Crystal & Symmetry & Case & Theory & Result & lab value \\
\hline
orthorhombic Ti$_3$BO & Cmcm & (010) surface plane & DFT-PBEsol & γ$_{surf}$ 2.16 J m-2 & - \\
CaSO4 & P-6 & compare: structure & DFT (LDA) & volume in the local-density approximation 11.53 Å^3/atom; LDA-calculated formation enthalpy ΔH$_f$ at 0 K -2.115 eV/atom & CaSO4 (Cmcm): volume 12.73 Å³/atom (diffraction); CaSO4 (anhydrite, Cmcm): formation enthalpy -342.4 kcal/mol (298 K) \\
hexagonal CoGaTaS$_5$ & P6$_3$mc & - & r2SCAN+rVV10 & computed electronic band gap 0.00 eV & - \\
tetragonal Tl$_2$RaGeTe$_4$ & I$\bar{4}$2m & - & DFT (r2SCAN) & formation energy -0.69 eV/atom & - \\
orthorhombic YMg$_3$N$_3$ & Pnma & - & DFT (r2SCAN) & magnetic moment per atom 0.00 μB/atom & - \\
trigonal Ca$_4$Y$_2$Mn$_3$Al$_9$ & P$\bar{3}$m1 & - & DFT (r2SCAN) & highest magnetic moment on any atom 3.98 μB; magnetization 0.00 T; spin polarization ratio at the Fermi energy (absolute value) 0.00 %; energy of the lowest non-ferromagnetic order relative to the ferromagnetic state -136 meV per magnetic atom & - \\
orthorhombic LiCr$_4$AlC$_2$ & Pmma & (100) surface plane & DFT (r2SCAN) & γ$_{surf}$ 1.62 J m-2 & - \\
NiCuCd2Zn2 & C2/m & - & r2SCAN+rVV10 & bulk modulus 119 GPa & - \\
monoclinic Mn$_{11}$W$_3$N$_{14}$ & C2 & - & DFT (r2SCAN) & highest magnetic moment on any atom 3.69 μB; magnetization 0.00 T; spin polarization ratio at the Fermi energy (absolute value) 0.00 %; energy of the lowest non-ferromagnetic order relative to the ferromagnetic state -345 meV per magnetic atom & - \\
rhombohedral Ti$_2$SiN$_4$ & R$\bar{3}$ & - & DFT (r2SCAN) & magnetic moment per atom 0.00 μB/atom & - \\
tetragonal CsHgF$_2$ & P4/nmm & - & GW (G₀W₀@r2SCAN) & computed electronic band gap 2.25 eV & - \\
tetragonal Pt$_2$CuGa & P4/mmm & - & DFT (r2SCAN) & shear modulus G 79.5 GPa; Young modulus 212 GPa & - \\